Calculated properties

compound & symmetry & case & expt. & functional & remark & calculated band gap [eV] \\
\hline
germanium dioxide & No. 87 & - & GeO2 (rutile, P42/mnm): band gap 4.68 eV (10 K, optical absorption) & HSE06 & - & 4.45 \\
wadeite-type Tl$_{2}$TiSi$_{3}$O$_{9}$ & - & - & - & HSE06 & - & 4.36 \\
In1 Sc1 Se3 & No. 70 & - & - & HSE06 & - & 1.58 \\
Bi1 Sn1 Te3 & No. 148 & - & - & HSE06 & without spin-orbit coupling & 0.60 \\
Ba1 Na2 Nb4 O8 & No. 194 & - & - & HSE06 & - & 1.59 \\
platinum(II) iodide & No. 148 & - & - & HSE06+D3 & - & 1.66 \\
Au2 Bi4 Lu5 Ni4 Pt4 Sb4 Sn2 Y5 & No. 82 & - & - & HSE06 & - & 0.37 \\
YMoN3 & C2/c & - & - & HSE06 & - & 2.98 \\
ruthenium monophosphide & No. 2 & - & - & r²SCAN & - & 0.00 \\
AgZn2InS4 & I-4 & - & Ag0.5In0.5ZnS2 (alloy): optical gap 1.95 eV (solid solution of ZnS and AgInS2) & HSE06 & - & 2.10 \\
Ag1 H3 Rb1 & No. 139 & - & - & DD-r2SCANH with spin-orbit coupling & - & 1.67 \\
Mg1 O16 Sb8 Zn3 & No. 21 & - & - & r2SCAN+rVV10 & - & 2.84 \\
Co2 Ge2 K1 & No. 139 & - & - & r²SCAN & - & 0.00 \\
lead metatantalate & No. 62 & - & - & HSE06 & - & 3.90 \\
Lu2 O9 Pb6 & No. 66 & - & - & HSE06 & - & 2.71 \\
CsCo4Te4 & C2/m & - & - & r²SCAN & - & 0.00 \\
Ge2 K5 Se5 & No. 2 & - & - & r2SCAN+rVV10 & - & 1.58 \\
beta-manganese sulfide & - & - & - & HSEsol & - & 3.28 \\
Ti3Co2Cu2Sb4 & R-3m & - & - & HSE06 & - & 0.00 \\
Ca4Tm9O8H4F15 & P63mc & - & - & HSE06 & 4f levels left out & 2.36 \\
Sb2OSeS & C2/m & - & - & HSE06+D3 & - & 1.56 \\
MgGe2Br6 & Pa-3 & - & - & HSE06 & - & 4.57 \\
Cr3 Hf4 K2 O24 Si3 & No. 5 & - & - & HSE06 & - & 2.87 \\
alpha-tin selenide & No. 62 & - & band gap 0.88 eV (polycrystal, 95% dense, UV-Vis-NIR reflectance) & r2SCAN+rVV10 & - & 0.21 \\
Ag3SnGe3SiP6 & Cm & - & - & HSE06 & - & 0.62 \\
Ac1 Al2 La1 O6 & No. 225 & - & - & r²SCAN & - & 4.32 \\
Cs1 O6 Te2 & No. 166 & - & band gap 1.36 eV (powder, diffuse reflectance) & HSE06 & - & 1.59 \\
YCrB4 & Pbam & - & band gap 0.2 eV (orthorhombic YCrB4 type, 300 K, X-ray absorption and emission spectroscopy) & HSE06 & - & 0.00 \\
Al6 Li1 O18 Sr6 Ta1 & No. 148 & - & - & r²SCAN & - & 5.09 \\
chalcopyrite GaAlN$_{2}$ & - & start: r²SCAN & - & GW (G0W0 from r2SCAN) & - & 4.72 \\
Mg3TiNi8Ge4 & Pm-3m & - & - & r²SCAN & - & 0.00 \\
Br2 Ca2 O1 & No. 62 & - & - & HSE06 & - & 5.26 \\